First-principles data

Crystal & Symmetry & System & measured & Functional & Remark & Result \\
\hline
Mg3ZnSe4 & Cmmm, No. 65 & - & - & DFT-PBEsol & doubtful & m_h* (harmonic average over directions) 0.551 m₀ \\
wurtzite cadmium sulfide & - & uniaxially strained by -2.25% along [1-100] & CdS (F-43m): highest zone-centre phonon = 246 cm⁻¹ (film, 4.1 nm, 100 K, in situ resonant Raman) & DFT-PBEsol & without LO-TO splitting & top zone-centre optical mode 300 1/cm \\
KAgO2 & Pmmm, No. 47 & - & - & DFT-HSE06 & - & cell volume per atom 16.1 Å³/atom \\
TaHfWMo & F-43m & - & - & PET-OMat-S (machine-learned potential) & - & arithmetic mean of the Voigt and Reuss shear moduli 42.38 GPa; Young's modulus E in the Hill approximation 118.4 GPa; elastic tensor component C11 273.2 GPa; elastic tensor component C12 150.9 GPa; elastic tensor component C44 33.04 GPa; polycrystalline Poisson's ratio ν (Hill average) 0.397 \\
CdZnGa6 & P4/mmm, No. 123 & - & - & PET-OMat-S (machine-learned potential) & - & elastic tensor component C11 46.33 GPa; elastic tensor component C12 50.03 GPa; elastic tensor component C13 39.38 GPa; elastic tensor component C33 52.87 GPa; elastic tensor component C44 -2.27 GPa \\
Zn2CdHgS4 & P-42m, No. 111 & - & - & rev-vdW-DF2 & - & formation energy per atom -0.69 eV/atom \\
ScAgCuAl & F-43m, No. 216 & - & - & DFT-PBEsol & without LO-TO splitting & top zone-centre optical mode 260 1/cm \\
IrRh2Si2 & C2/m & - & - & rev-vdW-DF2 & - & density of states N(E) averaged over approximately E_F ± 0.4 eV 0.257 states/eV per atom; E_mix (ref. Ir3Si2 and Rh3Si2, both P-3m1) -4.577 meV/atom \\